Computed values

Sr2FeO2F2 in I4/mmm (-3.6% uniaxial strain along [110]) was studied in PBEsol, where its calculated bandgap energy equals 0.0 eV.
Ge5SSe3Te in R3m (at 6 GPa) was studied in LDA, where its cell volume per atom equals 20 Å^3/atom.
InAl2AsP2 in #156 was studied in PET-MAD-S 1.6 (machine-learned potential), where its cell volume per atom equals 23 Å^3/atom.
Experimentally, unstrained MgV2O6 (C2/m) has a volume of 11.28 Å³/atom (diffraction). Within PBEsol, MgV2O6 (magnesium metavanadate) in #12 (+0.8% isotropic strain within the (001) plane) (remark: doubtful: this method may have relaxed the cell to another structure than the given one) is found to have a cell volume per atom of 13 Å^3/atom.
Sc3As2S in #164 (+1.2% isotropic strain within the (0001) plane) was studied in HSE06, where its lowest optical phonon frequency at Γ (imaginary shown as negative) equals 116.6 1/cm.
Within WC, cobalt nickel cadmium nitride (Co2NiCdN) in #123 is found to have a net magnetization of 0.4 μB/atom.
rubidium chromium sulfide (RbCrS2) in #160 (+2% isotropic strain within the (10-10) plane) was studied in HSE06, where its cell volume per atom equals 22 Å^3/atom.
MgNi2In intermetallic in #194 was studied in MS-PBEl (remark: doubtful), where its D(E) averaged from about 0.2 eV below to about 0.2 eV above E_F equals 0.618 states/eV per atom.
YRh2Ga3 in P6/mmm was studied in r²SCAN, where its intrinsic resistivity at 300 K equals 34 μΩ·cm.
tungsten titanium carbide (WTi2C3) in #38 was studied in r²SCAN, where its D(E) averaged from about 0.2 eV below to about 0.2 eV above E_F equals 0.590 states/eV per atom, its ħω_p (directional average) equals 2.877 eV and its ρ × λ (directional average) equals 17.16 10⁻¹⁶ Ω m².
Within HSE06, Ba2BiSbO5 in #4 is found to have an isotropic aggregate V_S of 1.802 km s⁻¹ and a Debye temperature derived from elastic moduli of 226.2 K.
Within HSE06, barium titanium nitride (BaTiN2) in #122 is found to have a cell volume per atom of 17 Å^3/atom.
zirconium zinc germanide (ZrZn2Ge) in #123 was studied in r²SCAN, where its ab-plane ρ × λ equals 12.73 10⁻¹⁶ Ω m² and its ρ_0λ along c equals 14.44 10⁻¹⁶ Ω m².
Experimentally, PbO2 (P42/mnm) has a volume of 13.87 Å³/atom (diffraction). Within LDA, pyrite-type lead dioxide in #205 is found to have a cell volume per atom of 12 Å^3/atom.
Li2SrGeSe2S2 in #42 was studied in DSH, where its calculated bandgap energy equals 3.6 eV.
titanium zinc indium nitride (Ti4ZnInN2) in #187 was studied in r2SCAN+rVV10+SOC, where its D(E) averaged from about 0.2 eV below to about 0.2 eV above E_F equals 0.447 states/eV per atom.
Measurements on GaAl2N3 (alloy, P63mc) find a band gap of 4.87 eV (film, optical transmittance and reflectance). GaAl2N3 in Immm (+1.5% biaxial strain in the (010) plane, other dimensions held) was studied in GW (G0W0 from r2SCAN), where its calculated bandgap energy equals 4.1 eV.
Within PBEsol, SrCaNI in #164 (biaxially strained by -1.5% in the (0001) plane, cell otherwise fixed) is found to have a lowest optical phonon frequency at Γ (imaginary shown as negative) of 50.81 1/cm, an average ε_∞ of 5.888, a zero-frequency electronic refractive index (directional average) of 2.426 and a birefringence Δn (n_e − n_o) of 0.012.
HfTiAl4 intermetallic in #216 was studied in PET-MAD-S 1.6 (machine-learned potential), where its lowest optical phonon frequency at Γ (imaginary shown as negative) equals 160.2 1/cm.
Within PET-OMat-S (machine-learned potential), CdZn4Se2Te3 in R3m (+2% uniaxial strain along [1-100]) is found to have an elastic strain energy of 1.941 meV atom⁻¹ and a uniaxial stress σ (positive in tension) of 1.091 GPa.
CdHOF in #31 was studied in r²SCAN, where its cell volume per atom equals 12 Å^3/atom.
Within PBEsol, Sc3PTe2 in I4/mmm is found to have a calculated bandgap energy of 0.0 eV.
Within r²SCAN, yttrium gallium hydride (YGaH6) in #166 is found to have a lattice parameter a of 4.290 Å, a lattice constant c of 12.87 Å, a crystallographic density D_x of 4.001 g/cc and a mean nearest-neighbour distance of 1.797 Å.
Within r2SCAN+D3(BJ), TeS2 (tellurium disulfide) in #5 (remark: doubtful: it relaxed to a cell whose proportions differ from the given one's by over 8%) is found to have a cell volume per atom of 27 Å^3/atom.
Within PET-OMat-S (machine-learned potential), zirconium titanium silicide (ZrTiSi) in #129 (remark: without LO-TO splitting) is found to have a highest Γ-point phonon frequency of 332 1/cm.
Within LDA, scandium titanium nitride (ScTi2N) in #65 is found to have a ΔH_f of -1.2 eV per atom.
Within PBEsol, calcium tin fluoride (Ca2SnF8) in #12 is found to have a polycrystalline shear modulus in the Voigt-Reuss-Hill approximation of 26.94 GPa, an isotropic Young's modulus in the Voigt–Reuss–Hill (VRH) scheme of 70.88 GPa, a ν (Hill average) of 0.316, a longitudinal sound speed in the polycrystalline material of 5.110 km s⁻¹ and an isotropic aggregate V_S of 2.653 km s⁻¹.
hafnium ruthenium iodide (HfRuI6) in #162 was studied in LDA, where its polycrystalline shear modulus in the Voigt-Reuss-Hill approximation equals 10.84 GPa, its isotropic Young's modulus in the Voigt–Reuss–Hill (VRH) scheme equals 26.72 GPa, its elastic stiffness coefficient c11 equals 27.36 GPa, its elastic stiffness coefficient c12 equals 6.59 GPa and its elastic stiffness coefficient c13 equals 9.73 GPa.
Within r²SCAN, ZnTl2SiSe4 in #121 is found to have a calculated minimum direct band gap of 0.931 eV.
As measured, InTaO4 (P2/c) has a volume of 11.98 Å³/atom (diffraction). Within PET-MAD-S 1.6 (machine-learned potential), InTaO4 (indium tantalate) in #12 is found to have a cell volume per atom of 14 Å^3/atom.
BAl4As5 in I-4 was studied in MACE-MPA-0 (machine-learned potential), where its lowest optical phonon frequency at Γ (imaginary shown as negative) equals 110.6 1/cm.
Within MS-PBEl, Y3PBi2 in #164 is found to have a D(E) averaged from about 0.2 eV below to about 0.2 eV above E_F of 0.199 states/eV per atom.